Calculated properties

Task: estimate the DFT (PBE) result for WMoO6 [P4mm] (+1.5% biaxial strain in the (001) plane, other dimensions held) (remark: without LO-TO splitting).
Answer: ω$_{max}$(Γ) 929 1/cm

Task: estimate the MACE-MPA-0 (machine-learned potential) result for 15R-SiC [R3m].
Answer: E$_f$ -0.28 eV/atom
In the lab, it shows a formation enthalpy of -65.6 kJ/mol (15R, 298 K).

Q: What does DFT (PBE) give for face-centered cubic Pt?
A: The D$_{calc}$ is 20.73 g cm⁻³, the nearest-neighbor distance averaged over all atoms is 2.806 angstrom, the unit-cell edge length a is 3.969 angstrom and the mean distance between the platinum site and the 12 closest atoms is 2.806 angstrom.
Measurements on Pt (Fm-3m) find a density of 21.45 g/cm³ (native platinum) and a = 3.92 Å (fcc).

Q: What does DFT (PBEsol) give for LiAgCl$_2$ [P4/mmm]?
A: The lowest zone-center optical phonon frequency (negative if imaginary) is 50.35 1/cm.